DFT results

Compound & Space group & Case & measured & Theory & Remark & Result \\
\hline
Ca2Pd6Be & Fm-3m & - & - & HSE & - & calculated energy gap 0.0 eV \\
TcMo$_{2}$Se$_{3}$ & P2$_{1}$/m & - & - & r²SCAN & - & density 6.00 g/cc; energy relative to competing phases 10 meV per atom; E$_{coh}$ 4.76 eV/atom; D(E$_{F}$) 0.06 per eV per atom \\
Ca2SiB2O7 & P-421m & - & - & r²SCAN & - & net magnetization 0.0 μB per atom \\
Zn$_{3}$SeS$_{2}$ & Cc & - & - & an optimally tuned hybrid with spin-orbit coupling & - & calculated energy gap 3.5 eV \\
Ba4Mo3O10 & I4/mmm & - & - & r²SCAN & - & net magnetization 0.0 μB per atom \\
Ta$_{3}$Bi$_{5}$O$_{15}$ & Pnc2 & - & - & r2SCAN+rVV10 & - & density 9.41 g/cc; energy relative to competing phases 27 meV per atom; E$_{coh}$ 5.71 eV/atom \\
SnCaSe$_{2}$ & R-3m & - & - & HSE & - & calculated energy gap 1.5 eV \\
LaPtAl & Pnma & - & - & r²SCAN & - & density 9.18 g/cc; energy relative to competing phases -21 meV per atom; E$_{coh}$ 5.53 eV/atom; D(E$_{F}$) 0.42 per eV per atom \\
W$_{5}$N$_{6}$ & P6$_{3}$/mcm & $\mathrm{V_{W}}^{0}$ center & - & r2SCAN+rVV10 & - & total magnetic moment difference (cell with one vacancy minus perfect cell) 0.00 Bohr magnetons \\
NbO2 & P21/c & - & NbO2 (I41/a): volume = 11.71 Å³/atom (diffraction) & HSE & - & atomic volume 12 Å³/atom \\
CoCu$_{2}$O$_{4}$ & Fd-3m & - & - & r2SCAN+U & - & incompressibility 184 GPa \\
YS2 & C2/m & - & - & r²SCAN & - & crystal elongation from the Wulff construction 1.19; flatness of the Wulff polyhedron 1.04; percentage area of the main crystallographic form in the equilibrium habit 58 %; Wulff-averaged surface energy 0.545 J/m2; energy of formation for a particle 5 nanometres in size -1.897 eV/atom; Wulff shape sphericity Ψ 0.84 \\
ZnNi2O3(O2) & C2/m & (20-1) surface & - & RPBE & relaxed again to a volume 8% larger than its try's & DFT-RPBE adsorption energy E$_{ads}$ of H -0.77 eV \\
CdAu2GeTeSe3 & Cm & (11-2) surface & - & r2SCAN+rVV10 & perhaps lowered by a distortion & surface energy σ 0.3 J/m2 \\
c-indium oxide & - & gap: HSE06, wavelength: 589, thickness: 500 & refractive index = 2.1 & r2SCAN with independent particles and HSE06's gap, at long wavelengths & - & static refractive index in the independent-particle approximation 1.99; static birefringence Δn (IPA) 0.000 \\
Sn$_{2}$CaO$_{3}$ & Pcca & - & - & r2SCAN+rVV10 & - & density 4.23 g/cc; energy relative to competing phases 93 meV per atom; E$_{coh}$ 4.97 eV/atom \\
CsTmSiS4 & P212121, orthorhombic & - & CsTmSiS4 (phase not stated): density = 4.12 g/cm³ (X-ray density, orthorhombic) & r²SCAN & - & density 4.07 g/cc; energy relative to competing phases -28 meV per atom \\
Al$_{31}$AuO$_{48}$ & R3 & - & - & PBE0 & the magnetic order is undecided & net magnetization 0.0 μB per atom \\
CuCSO$_{3}$F$_{3}$ & R-3 & - & - & HSE & - & calculated E$_{g}$ (direct) 4.45 eV \\
AlTi$_{4}$N$_{2}$ & Cmcm & - & - & r²SCAN & - & density 4.67 g/cc; energy relative to competing phases 73 meV per atom; E$_{coh}$ 5.85 eV/atom; D(E$_{F}$) 0.46 per eV per atom \\
rocksalt silver fluoride & - & - & band gap = 2.8 eV (4.8 K) & r²SCAN & - & calculated energy gap 0.0 eV \\
NiVB & Cmcm & (111) slab & - & RPBE & - & *CO adsorption energy ΔE from RPBE -1.52 eV \\
Ba$_{3}$ScB$_{3}$O$_{9}$ & R-3 & - & - & HSE & - & calculated energy gap 6.3 eV \\
Au$_{2}$PdY & Pmmn & - & - & r²SCAN & - & incompressibility 126 GPa \\